Ga2AlPAs2 (P3m1, #156), biaxially strained by +0.5% in the (0001) plane by DFT-PBE => E_strain 0.553 meV/atom, average in-plane stress (tensile positive) 0.774 GPa
TiHfO4 (Cmmm, #65) by GW (G0W0@PBE) => theoretical band gap E_g 3.8 eV [experiment: TiHfO4 (orthorhombic, Pbcn): optical gap 3.42 eV (film, annealed, indirect allowed transition, XPS Hf:Ti 0.38:0.62, optical absorption)]
La2ScGaO6 (P2_1/c, #14), keeping the La2ScInO6 lattice by DFT-PBEsol => bulk modulus 114 GPa
In2PSb (P-4m2, #115) by PET-MAD-S 1.6 (machine-learned potential) => E_f -0.3 eV per atom
Ta4TiS10, two-dimensional (2D) nanosheet by DFT-PBE => electronic DOS in a window of about ±0.2 eV centered on the Fermi energy 0.663 states/eV per atom
Na4Au2CSe (Amm2) by PBE+D3(BJ) (remark: doubtful) => electronic DOS in a window of about ±0.2 eV centered on the Fermi energy 0.051 states/eV per atom
K3Cl2Br (P-6m2), P-6m2 order with 19% unlike pairs by DFT-PBE => relative energy vs. the P-6m2 ordering with 38% heteroatomic pairs -1.459 meV/atom
WCrN2 (P3m1, #156) by LDA (VWN) => net magnetic moment μ 0.4 Bohr magnetons per atom
Bi2Te3 (R-3m, #166) by PBE+D3(BJ) => calculated density 7.908 g/cm³, average distance from each atom to its closest neighbor 3.104 Å, lattice parameter a 4.387 Å, lattice parameter c 30.26 Å, average distance from the Te site to its first coordination shell 3.156 Å [experiment: density 7.86 g/cm³ (trigonal), a = 4.383, c = 30.487 Å (hexagonal)]
Al4AsPSb2 (Fmm2, #42) by PW91 => theoretical band gap E_g 0.9 eV
Al2TeSe (P-6m2), +3% shear strain between [11-20] and [0001] by DFT (LDA) (remark: doubtful: it includes the strain energy of another functional's geometry) => E_strain 0.527 meV/atom
CdPbAs2 (P-4m2), at 4 GPa by DFT-PBE (remark: without LO-TO splitting) => top zone-centre optical mode 211 cm^-1
TaNb5N6 (Pmm2), +0.5% biaxial strain in the (100) plane by DFT-PBEsol => volume per atom 11 A^3/atom
GaAl3O6 (R3, #146), biaxially strained by -1.2% in the (0001) plane by DFT-PBE => lattice parameter a 4.814 Å, lattice parameter c 13.33 Å, calculated density 4.593 g/cm³, average distance from each atom to its closest neighbor 1.874 Å, shortest Ga–neighbor distance in the first coordination shell 1.917 Å, longest Ga–neighbour distance in the first coordination sphere 2.108 Å
Si (I-43m, #217), P = 0.5 GPa by PBE0@PBE => theoretical smallest direct gap 2.648 eV [experiment: Si (Fd-3m) at ambient pressure: smallest direct gap 3.4 eV (298 K, at Γ)]
Nb2HfN3 (C2/m) by DFT-r2SCAN => volume per atom 11 A^3/atom
CaHfO2F2 (R3m, #160) by DFT-PBEsol => volume per atom 12 A^3/atom
trigonal Se (P3_221, #154) by PBE+D3(BJ) => bulk modulus 28 GPa [experiment: bulk modulus 9.1 GPa (hexagonal, 298 K)]
NbTa2C2Si (P-3m1, #164) by DFT-PBEsol => theoretical band gap E_g 0.0 eV
GeSi5C6 (P3m1, #156), biaxially strained by -3% in the (0001) plane by DFT-PBE => volume per atom 10 A^3/atom
Cs2AgInBr3Cl3 (Cmmm, #65) by PET-OMAD-S (machine-learned potential) => E_f -1.3 eV per atom
CdAl2O4 (Imma, #74) by SevenNet-l3i5 (machine-learned potential) => E_f -2.3 eV per atom [experiment: CdAl2O4 (cubic): formation enthalpy -1916.9 kJ/mol (298 K)]
AlB6N7 (Fmm2, #42), P = 4 GPa by PBE+D3(BJ) => orientationally averaged effective hole mass (harmonic average) 1.098 m_e
GaAl2N3 (Immm, #71), uniaxially strained by +1.6% along [100] by PBEsol+D3(BJ) => theoretical smallest direct gap 2.738 eV [experiment: GaAl2N3 (alloy, P63mc): band gap 4.87 eV (film, optical transmittance and reflectance)]
rock-salt PbTe (Fm-3m), -1% biaxial strain in the (110) plane by GW (G0W0@PBE) => theoretical smallest direct gap 1.115 eV [experiment: unstrained PbTe (rocksalt, Fm-3m): smallest direct gap 0.32 eV (300 K)]
L12 Cu3Au (Pm-3m), on the lattice of Co3Au by AM05 => elastic stiffness constant C44 117.9 GPa, VRH Poisson's ratio 0.367, isotropic aggregate V_P 4.826 km/s, polycrystalline transverse sound velocity 2.210 km/s, Debye characteristic temperature from elastic data 323.5 K [experiment: unstrained Cu3Au (fcc, Pm-3m): C44 66.3 GPa (single crystal, ordered); unstrained Cu3Au (ordered L1_2, Pm-3m): Debye temperature 285 K (calorimetric)]
BiSb (P6_3/mmc, #194) by DFT-PBE => volume per atom 33 A^3/atom
HgZnSeTe (P3m1, #156), +3% biaxial strain in (11-20), no Poisson relaxation by PET-OMat-S (machine-learned potential) => E_strain 15.49 meV/atom, average in-plane stress (tensile positive) 2.563 GPa
spinel CdRh2O4 by DFT-r2SCAN (remark: doubtful) => E_f -1.1 eV per atom
Ge2N2O (Cmc2_1, #36), biaxially strained by +0.5% in the (001) plane by DFT-PBE => average electron effective mass 0.31 m_e
VSnSe4, two-dimensional (2D) nanosheet, uniaxially strained in-plane by +1%, normal to a shortest lattice vector by DFT-PBEsol => transverse in-plane strain ε_trans -0.226 %
Zn8Se7Te (R3m, #160), +1.5% strain along [0001], no Poisson relaxation by DFT-PBEsol => average distance from each atom to its closest neighbor 2.468 Å, shortest Se–neighbor distance in the first coordination shell 2.445 Å, longest Se–neighbour distance in the first coordination sphere 2.467 Å